Formula	Symmetry	Case	Functional	Volume [Å³/atom]	experimental value
CoCu	C2/m	uniaxial [100] strain of +1.6%	PET-OMat-S (machine-learned potential)	11.4	-
Sr4RhSbO8	C2/m	uniaxial [010] strain of +1.5%	PET-MAD-S 1.6 (machine-learned potential)	14.4	-
TiSi2C2Sn	P3m1	-	PET-OMat-S (machine-learned potential)	14.4	-
YAgSn	P-62m	-	PBEsol	22.7	-
SbVS4	P-6m2	-	PBE+D3(BJ)	19.2	-
tungsten mononitride	P63mc	-	WC	11.6	WN (P-6m2): volume 10.23 Å³/atom (diffraction)
Ga4P2AsSb	R3m	-	PET-OMat-S (machine-learned potential)	23.8	-
rocksalt lithium chloride	-	uniaxial [001] strain of -0.8%	PBEsol	16.1	unstrained LiCl (Fm-3m): volume 17.00 Å³/atom (diffraction)
Ta2VN3	P-6	(0001)-plane biaxial strain: -1.5%	PBE	10.6	-
Sr3HfMn2O9	P4mm	-	PET-OMat-S (machine-learned potential)	12.6	-
Bi2Pb2O7	Fd-3m	-	PBE	16.2	-
InGaAsBi	R3m	-	PBE	31.5	-
TaMoN2	P63/mmc	-	MACE-MPA-0 (machine-learned potential)	10.4	-
PbSn4Se5	I4/mmm	(001)-plane biaxial strain: +1.2%	PET-MAD-S 1.6 (machine-learned potential)	28.5	-
TaRuCoAl	P4mm	(001)-plane biaxial strain: +0.75%	PBEsol	13.8	-
PrCoP2	Cmce	-	PBE	17.8	-
Pd4GeSi	P-6m2	-	PET-OMat-S (machine-learned potential)	14.9	-
R8 germanium	R-3	(11-20)-plane biaxial strain: -0.75%	PET-OMat-S (machine-learned potential)	21.4	unstrained Ge (Fd-3m): volume 22.64 Å³/atom (298 K, diffraction)
CdZnSi	P-6m2	-	PET-MAD-S 1.6 (machine-learned potential)	18.8	-
Cd2HgS2Se	Imm2	-	PET-MAD-S 1.6 (machine-learned potential)	26.7	-
WVS4	P-6m2	-	PBE+D3(BJ)	16.9	-
Sc3AlIn2N6	P31m	-	SevenNet-l3i5 (machine-learned potential)	14.2	-
Sc2InGaS6	P-3m1	-	MACE-MPA-0+D3(BJ) (machine-learned potential)	22.0	-
WTaO4	P-6m2	-	PBE+D3(BJ)	12.0	-